DFT results

formula & space group & system & method & remark & result & measured \\
\hline
Mg₄MnSTe₄ & I-4 & - & LAK & doubtful: it includes the strain energy of another functional's geometry & E_f -1.02 eV per atom & - \\
Sr₅Ca & P4/mmm & - & WC & - & density of states within about 0.2 eV of the Fermi energy 1.206 states/eV per atom; Hill-averaged shear modulus G_H 7.94 GPa & - \\
Cd4Cu2S5O & C2/m & at 2.5 GPa & hybrid DFT (HSE06) & - & theoretical E_gap 0.00 eV & - \\
MnBiO₃ & Pm-3m & - & DFT (PBEsol) & - & E_f -1.37 eV per atom & - \\
Ti2VNi3 & R-3m & -2% uniaxial strain along [1-100] & MEAM (force field) & - & E_strain 3.865 meV/atom; uniaxial tensile stress (negative in compression) -4.503 GPa & - \\
Zn₃Al₂S₅Se & R3 & - & TASK & - & threshold energy for strong absorption (10 per micrometer) 4.963 eV; optical reflectance for 589 nm light 13.58 %; refractive index at a wavelength of 589 nm 2.167; extinction coefficient at 589 nm 0.000; refractive index at a wavelength of 193 nm 2.961; extinction coefficient at 193 nm 1.069 & - \\
Ba₄AsO₆ & R-3c & - & MACE-MPA-0 (machine-learned potential) & - & K_0 63 GPa & - \\
C2H12B2N2 & P21/c & - & hybrid DFT (HSE06) & - & theoretical E_gap 7.61 eV & - \\
AgLi₂IrH₆ & P-3m1 & - & HSE06+BSE & - & exciton binding energy (lowest direct state) 0.519 eV; n at 589 nm including e–h interaction 2.187 & - \\
H₂CdF₄ & C2/m & at 2.5 GPa & DFT (r2SCAN) & - & average volume per atom 9.9 A^3/atom & - \\
La₃LuBiSb₃ & Amm2 & (001)-plane biaxial strain: +1.5%, cell clamped out of plane & DFT (r2SCAN) & - & ⟨d_NN⟩ 3.222 Å; shortest Bi–neighbor distance in the first coordination shell 3.207 Å; maximum first-shell Bi–neighbour separation r_max 3.356 Å & - \\
BaGa2SnO6 & P4/mmm & - & DFT (r2SCAN) & - & average volume per atom 11.6 A^3/atom & - \\
Ta2Ir2Al & P4/mbm & - & DFT (PBEsol) & - & average volume per atom 16.6 A^3/atom & - \\
CaZn & Pnma & - & optPBE-vdW & - & theoretical E_gap 0.00 eV & - \\
Ag₅Cu₃ & P2/m & (001)-plane biaxial strain: -0.8% & hybrid DFT (HSE06) & - & theoretical E_gap 0.00 eV & - \\
VSiO₂ & R-3m & - & DFT (r2SCAN) & - & density of states within about 0.2 eV of the Fermi energy 0.626 states/eV per atom; average band velocity magnitude at E_F 3.733 10⁵ m/s & - \\
Ga₂GeTe & Fdd2 & I-42d ordering & MACE-MPA-0 (machine-learned potential) & - & average volume per atom 27.3 A^3/atom & - \\
C32H22CuN8O4S4 & P1 & at 4 GPa & B1WC & - & theoretical E_gap 1.32 eV & - \\
L12 Ni3Fe & Pm-3m & - & EAM (force field) & - & Hill-averaged shear modulus G_H 157.5 GPa; Young's modulus (Voigt–Reuss–Hill average) 401.8 GPa; elastic stiffness c11 412.1 GPa; elastic stiffness c12 241.6 GPa; elastic stiffness c44 237.4 GPa; Poisson's ratio (Voigt–Reuss–Hill average) 0.276 & C11 250.8 GPa (rectangular parallelepiped resonance), C12 153.8 GPa (rectangular parallelepiped resonance), C44 123 GPa (rectangular parallelepiped resonance) \\
Cu₄In₂Al₂S₆TeSe & P1 & - & DFT (r2SCAN) & - & theoretical E_gap 0.96 eV & - \\
Mg₄S₂SeTe & P-4m2 & - & PET-OMAD-S (machine-learned potential) & - & elastic stiffness c44 19.18 GPa; Poisson's ratio (Voigt–Reuss–Hill average) 0.365; polycrystalline longitudinal elastic wave velocity v_l 4.727 km/s; speed of sound (shear waves, polycrystal) 2.181 km/s; θ_D from the mean sound velocity 247.4 K & - \\
TiCoCu & P4/nmm & - & mBEEF & doubtful: it includes the strain energy of another functional's geometry & E_f -0.26 eV per atom & - \\
V₄CoNi₃Si₄ & Pmm2 & - & r2SCAN+rVV10 & - & E_f -0.23 eV per atom & - \\
ordered In₀.₂₅Al₀.₇₅P & Amm2 & at the lattice parameters of GaAl₃P₄ & hybrid DFT (HSE06) & - & theoretical minimum vertical band gap 2.069 eV; hole eff. mass (directional harmonic avg.) 0.332 m₀ & - \\